First-principles data

## CNb in No. 71
DFT (PBEsol) results
remark: doubtful: the cell isn't fully relaxed
DOS within ~0.4 eV of EF: 0.361 states/eV per atom
shear modulus (VRH average): 210.3 GPa
polycrystalline Young's modulus (Hill): 517.9 GPa
Voigt-Reuss-Hill Poisson ratio ν_VRH: 0.232
longitudinal sound velocity vl (polycrystalline): 8.724 km/s
isotropic aggregate VS: 5.157 km/s
experiment: CNb (Fm-3m): Young's modulus 580 GPa, Poisson's ratio 0.22 (experiment of Brown et al. 1966); CNb (cubic, Fm-3m): shear modulus 200 GPa (293 K)

## K3BBi2 in C2/c
DFT (r2SCAN) results
hole effective mass (harmonic mean over directions): 0.576 m_e

## FeNi in Pm-3m, on the lattice of FePd
WC results
net spin moment: 1.86 Bohr magnetons per atom
experiment: unstrained Fe0.5Ni0.5 (alloy, Fm-3m): saturation moment per atom 1.56 μB (single crystal, 300 K, disordered, volume magnetization)

## In₈O₈STe₃ in No. 123
SG4 results
DOS within ~0.4 eV of EF: 0.225 states/eV per atom

## GaMn₂Mo in No. 225
BEEF-vdW results
remark: doubtful
DOS within ~0.2 eV of EF: 0.929 states/eV per atom
average electron speed at the Fermi level: 2.124 10⁵ m/s
spin polarisation near the Fermi level: -1.93 %
maximum local spin moment: 2.852 μ_B

## Al₄IrNi₂Ru in No. 25
PET-OMat-S (machine-learned potential) results
E_f: -0.74 eV/atom

## LiO₆TiZr₂ in No. 87
DFT (LDA) results
remark: doubtful: it includes the strain energy of another functional's geometry
E_f: -3.15 eV/atom

## MoN₄Zr₄ in No. 87
SCAN results
average volume per atom: 12.7 Å³ per atom

## CdZn3O4 in R-3m
SevenNet-0+D3(BJ) (machine-learned potential) results
compression modulus: 176 GPa

## TaV5Rh2 in P-4m2, -1% biaxial strain in the (001) plane
hybrid DFT (HSE06) results
remark: doubtful: the average over energy may be far from the value at the Fermi level itself, and can even change the other way
DOS within ~0.2 eV of EF: 0.303 states/eV per atom

## monoclinic Te₂V
r2SCAN+D3(BJ) results
average volume per atom: 24.3 Å³ per atom

## Nb₂O₅ in No. 2, pressure: 12 GPa
QSGW results
calculated smallest valence-to-conduction band gap at the same k-point: 4.375 eV
experiment: Nb2O5 (orthorhombic, Pbam) at ambient pressure: band gap 3.5 eV

## Fe2PtAl3 in P4/mmm, +2% uniaxial strain along [100]
DFT (r2SCAN) results
remark: doubtful: the k-mesh, or the interpolation on it, may be too coarse
strain averaged over the two transverse directions: -0.861 %

## Bi₂CN₂O₂ in No. 164, +1.2% isotropic strain within the (10-10) plane
PET-OMat-S (machine-learned potential) results
strain energy Es: 1.803 meV per atom
average in-plane normal stress (+ tensile, − compressive): 1.486 GPa

## Ta3Hf4 in I4/mmm
DFT (r2SCAN) results
compression modulus: 128 GPa

## MoReTe4 in P-6m2
r2SCAN+rVV10 results
average volume per atom: 26.1 Å³ per atom

## Ga3O in P6322
DFT (r2SCAN) results
volumetric mass density: 6.060 g/cc
average nearest-neighbor distance: 2.265 Å
lattice constant a: 5.620 Å
c: 4.511 Å
mean Ga-site bond distance (CN = 2): 2.265 Å

## AsB₂In₂P₃ in No. 156
DFT (PBEsol) results
remark: doubtful: it relaxed to a cell whose proportions differ from the given one's by over 8%
average volume per atom: 16.9 Å³ per atom

## CoCrPPt₄ in No. 123
DFT (PBEsol) results
remark: doubtful
isotropic aggregate VS: 2.344 km/s
ΘD (elastic): 324.6 K

## AgMo in No. 166
MACE-MPA-0 (machine-learned potential) results
E_f: 0.54 eV/atom

## CoPt₅Si₃ in No. 119
DFT (r2SCAN) results
E_f: -0.69 eV/atom

## MnO₃Sr₂ in No. 15, +1% isotropic strain within the (001) plane
DFT (r2SCAN) results
remark: not the ground state
average volume per atom: 15.8 Å³ per atom

## IrSiU in No. 62, biaxially strained by +1.5% in the (001) plane, cell otherwise fixed
MACE-MPA-0 (machine-learned potential) results
strain energy Es: 7.994 meV per atom
average in-plane normal stress (+ tensile, − compressive): 4.598 GPa

## infinite-layer CuO₂Sr in No. 123, uniaxial strain ε = -0.75% along [001]
HISS results
calculated energy gap: 0.00 eV
experiment: unstrained CuO2Sr (phase not stated): optical gap 1.8 eV (charge-transfer gap)